RuPtP₂F₂ in P3m1, external pressure of 1.5 GPa by rev-vdW-DF2 -> average volume per atom 16.0 Å³ per atom
ordered W₀.₅Mo₀.₅O₃ in Imma, (100) biaxial strain, ε = +0.5% by PET-OMAD-S (machine-learned potential) -> average volume per atom 14.1 Å³ per atom
rhombohedral BiAlO₃ by PET-OMat-S (machine-learned potential) -> average volume per atom 11.4 Å³ per atom
Pb2RuNbO6 in P4/mcc by DFT-PBE -> average volume per atom 13.1 Å³ per atom
YFeO₃ in R-3c by DFT (LDA) -> average volume per atom 9.8 Å³ per atom; vs measured: YFeO3 (Pnma): volume 11.19 Å³/atom (diffraction)
L12 Ni₃Fe, (001) biaxial strain, ε = +2% by DFT-PBE -> average volume per atom 11.3 Å³ per atom; vs measured: unstrained Ni3Fe (Pm-3m): volume 11.14 Å³/atom (diffraction)
Zr₂CN in P4/mmm by PET-MAD-S 1.6 (machine-learned potential) -> average volume per atom 12.6 Å³ per atom
SrHfCO in P3m1 by MACE-MPA-0 (machine-learned potential) -> average volume per atom 18.4 Å³ per atom
CuMnO₂ in P-1, (001) biaxial strain, ε = +1.5% by MACE-MPA-0 (machine-learned potential) -> average volume per atom 12.6 Å³ per atom; vs measured: unstrained CuMnO2 (C2/m): volume 11.38 Å³/atom (diffraction)
TiWO₅ in Amm2 by MACE-MPA-0 (machine-learned potential) -> average volume per atom 13.6 Å³ per atom
ilmenite-type CdSnO₃, ε_[0001] = +1.5%, uniaxial by DFT (LDA) -> average volume per atom 12.8 Å³ per atom
Ta₂O₅ in C2/m by DFT (LDA) -> average volume per atom 13.1 Å³ per atom; vs measured: Ta2O5 (Pmmm): volume 12.73 Å³/atom (diffraction)
SiGe₂ in P3m1 by GFN1-xTB (tight binding) -> average volume per atom 23.5 Å³ per atom
CsLiNb₂S₆ in R32 by MACE-MPA-0 (machine-learned potential) -> average volume per atom 22.4 Å³ per atom
ordered Si₀.₅Ge₀.₅ in R-3m, ε_[11-20] = +3%, uniaxial by Tersoff (force field) -> average volume per atom 21.6 Å³ per atom
ordered In₀.₅Ga₁.₅O₃ in R-3, R-3 site ordering, fraction of unlike pairs = 12% by GFN1-xTB (tight binding) -> average volume per atom 11.1 Å³ per atom
Na₆O₂BrI in P4/mmm, (100) biaxial strain, ε = +0.5% by DFT-PBE -> average volume per atom 20.6 Å³ per atom
LiMg14SbO16 in P4/mmm, -1.5% biaxial strain in the (110) plane by DFT-PBEsol -> average volume per atom 9.6 Å³ per atom
GeSi₂C₃ in P6₃mc, (11-20) biaxial strain, ε = -1.6% by MACE-MPA-0 (machine-learned potential) -> average volume per atom 10.9 Å³ per atom
BaSrTi₂O₆ in Pm, ε_[100] = +1.5%, uniaxial by PET-OMAD-S (machine-learned potential) -> average volume per atom 12.3 Å³ per atom
HgZn₂SeTe₂ in P3m1, (0001) biaxial strain, ε = -2.4% by Stillinger-Weber (force field) -> average volume per atom 27.2 Å³ per atom
CsCo₂Ta₃O₁₀ in P4/mmm by PBE+U -> average volume per atom 14.9 Å³ per atom
InAlO₃ in Pm-3m by revPBE -> average volume per atom 10.5 Å³ per atom
HfZr₂TiO₈ in R-3m by MACE-MPA-0 (machine-learned potential) -> average volume per atom 10.8 Å³ per atom
L12 NiAu₃ by PET-OMat-S (machine-learned potential) -> average volume per atom 16.2 Å³ per atom
Ga₄TeSeS₂ in Fmm2, ε_[001] = -1%, uniaxial by DFT-PBEsol -> average volume per atom 22.4 Å³ per atom
Fe₂Mo in P6₃/mmc, ε_[11-20] = +1%, uniaxial by DFT-PBE (remark: doubtful) -> average volume per atom 12.3 Å³ per atom
SnSi2 in C2/m, +2% uniaxial strain along [001] by DFT-PBE -> average volume per atom 25.3 Å³ per atom
ordered Ge₀.₂₅Si₀.₇₅O₂ in P-4, (001) biaxial strain, ε = +1% by PET-MAD-S 1.6 (machine-learned potential) -> average volume per atom 15.4 Å³ per atom
BiNbTe₄ in P2₁/m, external pressure of 2 GPa by rev-vdW-DF2 -> average volume per atom 29.7 Å³ per atom
GaBNAs in P-6m2, external pressure of 1.5 GPa by PBE+D3(BJ) -> average volume per atom 16.1 Å³ per atom
Co4Hf4Ge7 in I4/mmm, -1% biaxial strain in the (001) plane by DFT-PBE -> average volume per atom 14.9 Å³ per atom